[r²SCAN+U with independent particles and HSE06's gap, where absorption reaches 1 per μm] FeS2O6F2 (C2), gap: HSE06, wavelength: 589, thickness: 500: absorption onset (α = 1 μm⁻¹) = 5.81 eV
[r2SCAN] Be3Hf2O7 (P-421m): formation energy from the elements = -3.26 eV/atom
[r²SCAN+rVV10] Sr2MgS3 (P-3m1): formation energy from the elements = -2.16 eV/atom
[HSE06] indium monosulfide (I4/mcm): calculated smallest valence-to-conduction band separation at the same k-point = 0.56 eV; vs lab value: InS (orthorhombic, Pnnm): smallest direct gap 2.58 eV (single crystal, 10 K, optical absorption)
[r2SCAN] KRh2As2 (I4/mmm): density ρ = 6.11 g cm⁻³, energy relative to competing phases = -123 meV per atom, energy of cohesion = 4.20 eV/atom, D(EF) = 0.29 per eV per atom
[HSE06] Rb2PdI5 (P4/mmm): calculated bandgap energy = 0.12 eV
[r2SCAN] Ag4O3 (C2/m): net magnetization = 0.00 Bohr magnetons per atom
[r2SCAN] Li2ScAlO4 (I-4m2): density ρ = 3.45 g cm⁻³, energy relative to competing phases = 66 meV per atom, energy of cohesion = 5.81 eV/atom